Simulation summary

Task: estimate the EAM (force field) result for Al3CoTa2 (space group R-3m) (+1% uniaxial deformation along [11-20], cell otherwise fixed) (remark: doubtful: it relaxed to a cell whose proportions differ from the given one's by over 8%; without LO-TO splitting).
Answer: highest Γ-point phonon frequency 446 cm^-1

Q: What does r²SCAN+rVV10 give for VMoCr2N4 (space group P3m1) (+0.8% (0001) biaxial strain)?
A: The calculated band gap is 0.00 eV.

Q: What does evGW0@r²SCAN give for boron monoselenide (space group R-3m) (+0.8% (0001) biaxial strain)?
A: The calculated direct band gap is 4.337 eV.

Task: estimate the DFT (PBEsol) result for MgCaK2As2 (space group P-4m2).
Answer: c33 43.17 GPa, c44 10.64 GPa, Poisson's ratio (Voigt–Reuss–Hill average) 0.256, v_L (polycrystal) 4.126 km/s, transverse elastic wave velocity in the polycrystal 2.363 km/s and elastic-constant Debye temperature T_D 253.9 K

Q: What does PET-OMat-S (machine-learned potential) give for magnesium boron nitride (space group P4/mmm) (-2% (001) biaxial strain)?
A: The mean atomic volume is 10.6 A^3/atom.
Experimentally, unstrained Mg3BN3 (P63/mmc) has a volume of 12.46 Å³/atom (diffraction).

Task: estimate the DFT (PBEsol) result for HfCuInSe3 (space group Cmcm) (remark: doubtful: the gap is so narrow that the bands may be inverted).
Answer: electron band mass 0.25 m₀

Q: What does r2SCAN meta-GGA give for Ba2SrO3 (space group Immm) (-3% uniaxial strain along [010])?
A: The lowest ω_opt(Γ) (< 0 if imaginary) is 59.99 cm^-1, the average high-frequency dielectric constant is 3.808 and the orientationally averaged refractive index in the long-wavelength limit is 1.951.

Task: estimate the PET-OMat-S (machine-learned potential) result for Ag2HgZrTe4 (space group I-42m).
Answer: enthalpy of formation -0.31 eV per atom